Simulation summary

Q: What does vdW-DF2 give for LaAl3 in Pmmn?
A: The ΔEf is -0.4 eV atom⁻¹.
Experimentally, LaAl3 (P63/mmc) has a formation enthalpy of -176 kJ/mol, or -0.456 eV/atom (powder, direct calorimetry).

Task: estimate the hybrid DFT (HSE06) result for Sr3CaAu in Pm-3m.
Answer: computed electronic band gap 0.0 eV

Task: estimate the DFT (r2SCAN) result for Mg3Hf2ZrNi6 in Immm.
Answer: mean atomic volume 15 Å^3/atom

Q: What does DFT (PBEsol) give for titanium diarsenide in P6422 (remark: without LO-TO splitting)?
A: The top zone-centre optical mode is 253 1/cm.

Task: estimate the DFT (r2SCAN) result for Ca2HfZrSbP3 in Pm (-1% biaxial strain in the (001) plane).
Answer: lattice constant a 6.762 angstrom, unit-cell parameter b 3.878 angstrom, lattice parameter c 7.229 angstrom, density ρ 5.205 g cm⁻³, average nearest-neighbor distance ⟨dNN⟩ 2.722 angstrom and shortest Hf–neighbor distance in the first coordination shell 2.605 angstrom

Task: estimate the DFT (r2SCAN) result for Na2CdZn3AlGaO8 in P1.
Answer: ΔEf -2.0 eV atom⁻¹

Q: What does PBEsol+D3 give for Sn2Si2Ge3C in Cmm2?
A: The mean atomic volume is 21 Å^3/atom.

Task: estimate the DFT (LDA) result for CuNi3Al4 in Cmmm.
Answer: N(E) within ~0.2 eV of EF 0.304 states/eV per atom

Task: estimate the WC result for RbLiHgF6 in P312.
Answer: ΔEf -1.9 eV atom⁻¹

Q: What does DFT (PBEsol) give for CdZr3N in Pmmm?
A: The intrinsic resistivity at 300 K is 37 μΩ-cm.

Task: estimate the DFT (PBEsol) result for ordered Cd0.5Zn0.5Te in R3m (+2.25% [1-100]/[0001] shear strain) (remark: without LO-TO splitting).
Answer: top zone-centre optical mode 178 1/cm

Task: estimate the PET-OMAD-S (machine-learned potential) result for Li2Al2Se3Te in C2.
Answer: ΔEf -0.9 eV atom⁻¹

Task: estimate the rev-vdW-DF2 result for Ca2Al2Se5 in P-3m1.
Answer: mean atomic volume 26 Å^3/atom

Task: estimate the DFT (PBEsol) result for LuOs2Si2 in I4/mmm.
Answer: c33 291.5 GPa, c44 81.18 GPa, maximum zone-centre phonon frequency ω_max of the modelled cell 470.8 1/cm, polycrystalline Poisson's ratio ν (Hill average) 0.308, polycrystalline longitudinal elastic wave velocity vl 4.923 km s⁻¹ and isotropic aggregate VS 2.592 km s⁻¹

Q: What does PET-OMAD-S (machine-learned potential) give for Ba2Ca2P2O in I4/mmm (remark: without LO-TO splitting)?
A: The top zone-centre optical mode is 359 1/cm.

Task: estimate the DFT (r2SCAN) result for CdSnGeZnO4 in Pm.
Answer: mean atomic volume 15 Å^3/atom

Task: estimate the DFT (r2SCAN) result for SrZrSi2O7 in C2.
Answer: lowest zone-center optical phonon frequency (negative if imaginary) 56.54 1/cm, average high-frequency dielectric constant 3.188 and static refractive index n(0) averaged over directions 1.786

Q: What does MN15 give for AlB4N5 in Imm2?
A: The computed lowest direct bandgap is 6.471 eV.

Q: What does HSE12s+SOC give for SrCu2Te2 in I4/mmm (+1.2% [100] uniaxial strain)?
A: The mean atomic volume is 25 Å^3/atom.

Task: estimate the DFT (PBEsol) result for BaSr2Zn3O6 in C2 (at 3 GPa).
Answer: lowest zone-center optical phonon frequency (negative if imaginary) 56.26 1/cm, average high-frequency dielectric constant 4.100 and static refractive index n(0) averaged over directions 2.025

Q: What does DFT (r2SCAN) give for In2GaAlSb2P2 in P1?
A: The average distance from Sb to its 4 nearest neighbors is 2.731 angstrom.

Q: What does DFT (PBEsol) give for AgHg2InTe4 in I-42m?
A: The c44 is 20.56 GPa, the polycrystalline Poisson's ratio ν (Hill average) is 0.351, the polycrystalline longitudinal elastic wave velocity vl is 2.992 km s⁻¹, the isotropic aggregate VS is 1.433 km s⁻¹ and the Debye temperature ΘD from the average sound velocity is 148.5 K.

Task: estimate the hybrid DFT (HSE06) result for MgHgZnCdTe4 in Cm (biaxially strained by -3% in the (010) plane, cell otherwise fixed).
Answer: computed lowest direct bandgap 1.551 eV, total energy per atom referenced to zero strain 18.55 meV/atom and mean in-plane stress σ∥ (positive = tensile) -3.140 GPa

Task: estimate the DFT (r2SCAN) result for calcium titanate in R3c.
Answer: density ρ 3.971 g cm⁻³, average nearest-neighbor distance ⟨dNN⟩ 1.983 angstrom, lattice constant a 5.435 angstrom, lattice parameter c 13.34 angstrom and mean distance d_avg of the 6 nearest atoms from the Ca site 2.448 angstrom
In the lab, CaTiO3 (orthorhombic phase II, Pnma) shows a density of 4.1 g/cm³ (298 K).